Calculated properties

[PET-MAD-S 1.6 (machine-learned potential)] BaZnOSe [Pm], -1.5% biaxial strain in the (001) plane: volume per atom = 22.1 Å³ per atom
[PBE+D3(BJ)] NbSTe [P3̄m1]: volume per atom = 21.8 Å³ per atom
[PBEsol] ScInGa₂O₆ [P3m1]: volume per atom = 11.6 Å³ per atom
[PET-MAD-S 1.6 (machine-learned potential)] hafnium titanate [P4̄m2], pressurized to 9 GPa: volume per atom = 10.0 Å³ per atom
[optB88-vdW] Ge₂Sb₂Se₅ [Cm], under biaxial strain of +0.8% in the (010) plane: volume per atom = 28.2 Å³ per atom
[LDA] gallium(III) nitride [Fmm2]: volume per atom = 12.9 Å³ per atom [observed: GaN (P63mc): volume 11.52 Å³/atom (diffraction)]
[PBEsol] spinel titanium(IV) sulfide, under biaxial strain of +1.5% in the (001) plane: volume per atom = 18.8 Å³ per atom [observed: unstrained TiS2 (C2/m): volume 39.12 Å³/atom (diffraction)]
[MACE-MPA-0 (machine-learned potential)] B6N3AsP2 [Cm], +2% biaxial strain in the (001) plane: volume per atom = 9.5 Å³ per atom
[MACE-MPA-0 (machine-learned potential)] La2RuCuSb4 [P-4m2], -1% biaxial strain in the (100) plane: volume per atom = 25.1 Å³ per atom
[PET-OMat-S (machine-learned potential)] antifluorite potassium hexachloroplatinate(IV): volume per atom = 27.9 Å³ per atom [observed: volume 25.00 Å³/atom (20 K, diffraction)]
[PBEsol] TlInAsBr [Fmmm], under biaxial strain of -1% in the (100) plane: volume per atom = 27.4 Å³ per atom
[GFN1-xTB (tight binding)] Nb₂WMoSe₈ [Imm2], under biaxial strain of +2% in the (010) plane: volume per atom = 19.2 Å³ per atom